optB88-vdW run on ZnGaAlS4 (I-4), at 2 GPa finished: calculated electronic band gap = 3.2 eV
r2SCAN+D3(BJ) run on cinnabar (HgS), under an applied pressure of 0.5 GPa finished: calculated min. direct gap = 1.645 eV [observed: HgS (P3221) at ambient pressure: band gap 2.0 eV]